DFT-r2SCAN predicts that CaInCo₂Al₈ in Cmmm, No. 65 has a density of states within about 0.4 eV of the Fermi energy of 0.222 states/eV per atom. SevenNet-l3i5 (machine-learned potential) predicts that kesterite-type Cu₂HgSnSe₄ ((001) plane strained biaxially by -1%) has a mean atomic volume of 25.4 Å³ per atom. Measurements on unstrained Cu2HgSnSe4 (I-42m) find a volume of 24.25 Å³/atom (diffraction). DFT-PBEsol predicts that tungsten mononitride (WN) in C2/m, No. 12 has a mean atomic volume of 10.7 Å³ per atom. In the lab, WN (P-6m2) shows a volume of 10.23 Å³/atom (diffraction). DFT (LDA) gives WC-type tantalum monocarbide an enthalpy of formation of -0.26 eV per atom. Experimentally, TaC (NaCl-type, Fm-3m) has a formation enthalpy of -140 kJ/mol. MEAM (force field) gives Mn₂Fe₃Co₃ in Pmm2, No. 25 (ε_[100] = +1.2%, uniaxial) a mean atomic volume of 11.7 Å³ per atom. DFT-PBEsol predicts that BaAgAs in P6₃/mmc, No. 194 has a mean atomic volume of 26.9 Å³ per atom. Measurements on BaAgAs (P63/mmc) find a volume of 27.32 Å³/atom (diffraction). DFT (LDA) predicts that In6P5As in P-4m2 has an enthalpy of formation of -0.21 eV per atom. DFT-r2SCAN predicts that ordered PdNi₃Ge₃.₅Si₀.₅ in Pm, No. 6 ((001) plane strained biaxially by +1%) has a density of states within about 0.4 eV of the Fermi energy of 0.289 states/eV per atom, an E(ε) − E(0) of 1.815 meV atom⁻¹ and an average of the two in-plane principal stresses (tension taken as positive) of 2.290 GPa. rev-vdW-DF2 gives LiH in Fm-3m (+2% biaxial strain in the (001) plane) a mean atomic volume of 8.3 Å³ per atom. When unstrained LiH (Fm-3m) is measured, the volume is 8.45 Å³/atom (diffraction). DFT-PBE gives CuTlO₂ in R3̄m, No. 166 (remark: doubtful) a mean nearest-neighbour (NN) spacing of 2.292 Å, a lattice constant c of 15.90 Å and a ⟨d⟩ from the Cu site to its 6 NNs of 2.242 Å. MS2 gives a nanosheet of germanium monoselenide (GeSe) (both in-plane lattice constants changed by +0.8%) an E_vac − E_VBM of 4.63 eV. rVV10 gives ordered GaTe₀.₂₅Se₀.₇₅ in P3m1, No. 156 (ε_[112̄0] = +0.75%, uniaxial) a lattice parameter a of 3.933 Å, a lattice constant c of 16.24 Å, a density ρ of 4.887 g/cm^3, a mean nearest-neighbour (NN) spacing of 2.523 Å, a shortest center-to-vertex distance in the Te coordination polyhedron of 2.656 Å and a d_max from Te to its first coordination shell of 2.660 Å. DFT (LDA) predicts that WSiC₂ in P3m1, No. 156 ((0001) plane strained biaxially by -0.5%) (remark: doubtful: the average over energy may be far from the value at the Fermi level itself, and can even change the other way) has a density of states within about 0.2 eV of the Fermi energy of 0.325 states/eV per atom. DFT (LDA) predicts that Y4AsO4Cl in P2/m (-1% uniaxial strain along [010]) has a calculated bandgap energy of 0.64 eV. DFT-r2SCAN predicts that AgSn₂As₂ in R3̄m, No. 166 has an enthalpy of formation of 0.02 eV per atom. DFT-PBEsol gives CaAg in Cmcm, No. 63 a mean atomic volume of 25.8 Å³ per atom. In experiments on it, the volume is 27.22 Å³/atom (diffraction). DFT-PBEsol predicts that ordered PbS₀.₅Se₀.₅ in P3m1, No. 156 (remark: doubtful) has an average electronic part of the relative permittivity of 10.99 and a zero-frequency electronic refractive index (directional average) of 3.315. DFT-PBEsol gives RbAgO in P4/nmm, No. 129 a mean atomic volume of 24.9 Å³ per atom. Measurements on RbAgO (I-4m2) find a volume of 24.55 Å³/atom (diffraction). rev-vdW-DF2 gives TiMo₂ReTe₈ in P6̄m2, No. 187 an enthalpy of formation of -0.19 eV per atom. DFT-r2SCAN predicts that TiSiC2 in P3m1 (remark: doubtful: it includes the strain energy of another functional's geometry) has an enthalpy of formation of -0.29 eV per atom. DFT-PBEsol gives Hf₂TiC₂N in P3̄m1, No. 164 an enthalpy of formation of -1.35 eV per atom. DFT-HSE06 predicts that LiMnF₃ in P6₃22, No. 182 (remark: not the ground state) has a largest on-site spin moment of 4.654 μB. DFT-PBE gives HfGeSiN₄ in Cm, No. 8 ((001) plane strained biaxially by +1.2%) a d_max from Hf to its first coordination shell of 2.261 Å and a lattice strain Δd/d0 of the (001) planes of -1.018 %. DFT-PBE predicts that LiCuZrS₃ in Cmcm, No. 63 has an enthalpy of formation of -1.19 eV per atom.